Simulation summary

PBE0 gives the scandium indium gallium nitride Sc$_2$InGaN$_4$ (#11) (-1.6% (001) biaxial strain) a calculated band gap E$_g$ of 3.2 eV.
HSE06@PBE gives ordered WSe$_{1.5}$S$_{0.5}$ (#8) (+0.8% (001) biaxial strain) a calculated band gap E$_g$ of 1.4 eV.
PBE0@PBE gives wurtzite ZnS (P63mc) a calculated band gap E$_g$ of 4.0 eV. As measured, it has a band gap of 3.91 eV (2H, 2 K, gap at Gamma).
PBE gives Sr3Ir2O7 (C2/m) a calculated band gap E$_g$ of 0.0 eV. In experiments on Sr3Ir2O7 (tetragonal Ruddlesden-Popper n=2, Ccce), the band gap is 0.13 eV (quoted earlier experiment).
r2SCAN predicts that Mo2SeTe3 (P3m1) has a calculated band gap E$_g$ of 0.7 eV.
revPBE predicts that SnGe$_4$C (#5) (remark: doubtful: so small a gap may close between the k-points) has a calculated band gap E$_g$ of 0.0 eV.
PBEsol predicts that Ti4C3 (R-3m) has a calculated band gap E$_g$ of 0.0 eV.
TPSS gives the tungsten molybdenum silicide WMo$_2$Si$_6$ (#21) (uniaxial strain ∥ [010]: -1.6%) a calculated band gap E$_g$ of 0.0 eV.
HSE06@PBE gives MgZnGe2O6 (R3) (+1.6% uniaxial strain along [0001], other dimensions held) a calculated band gap E$_g$ of 4.7 eV.
PBE+U gives TiNF (#216) (at the lattice parameters of HfNF) a calculated band gap E$_g$ of 2.0 eV.
HSE06@PBE predicts that RbCl (Fm-3m) (on the lattice of KCl) has a calculated band gap E$_g$ of 6.8 eV. Experiment gives unstrained RbCl (Fm-3m) a band gap of 8.3 eV.
WC gives InGaPSb (Pmm2) (+1.2% biaxial strain in the (100) plane) a calculated band gap E$_g$ of 0.0 eV.
r2SCAN+D3(BJ)-ATM gives CdCu$_3$SnSiO$_8$ (#160) a calculated band gap E$_g$ of 1.0 eV.
optB88-vdW predicts that intermetallic In$_5$Sn (#155) has a calculated band gap E$_g$ of 0.0 eV.
PBE0@PBE gives ordered Ge$_{1.5}$Si$_{1.5}$N$_4$ (#159) (+3% (0001) biaxial strain) a calculated band gap E$_g$ of 5.1 eV.
RPBE predicts that Hf$_2$CSi (#26) has a calculated band gap E$_g$ of 0.0 eV.
PBE predicts that ZnMn (Pm-3m) has a calculated band gap E$_g$ of 0.0 eV.
GW (G₀W₀@PBE) predicts that cubic BaTiO$_3$ (#221) (input space group Pmmm, No. 47) has a calculated band gap E$_g$ of 3.1 eV. When BaTiO3 (Pm-3m) is measured, the band gap is 3.41 eV (thermal gap from high-temperature equilibrium conductivity (above 600 C), conductivity minimum vs PO2).
HSE06@PBE gives PbSi$_2$C$_3$ (#156) (under 3 GPa) a calculated band gap E$_g$ of 1.2 eV.
LDA gives intermetallic Co$_9$PtNi$_2$ (#123) a calculated band gap E$_g$ of 0.0 eV.
r2SCAN+rVV10 gives the titanium sulfide TiS$_2$ (#164) (remark: doubtful: the gap is so narrow that the bands may be crossed or inverted) a calculated band gap E$_g$ of 0.1 eV. Measurements on it find a band gap of 0.3 eV (CdI2 type, single crystal).
optB88-vdW predicts that the calcium tantalum oxide Ca$_2$TaO$_4$ (#64) has a calculated band gap E$_g$ of 0.0 eV.
PW91 gives the gallium aluminum arsenide Ga$_5$AlAs$_6$ (#156) (+2.4% biaxial strain parallel to (0001), zero out-of-plane strain) a calculated band gap E$_g$ of 0.2 eV.
PW91 predicts that a sheet of Sb2SeTe2 has a calculated band gap E$_g$ of 0.8 eV.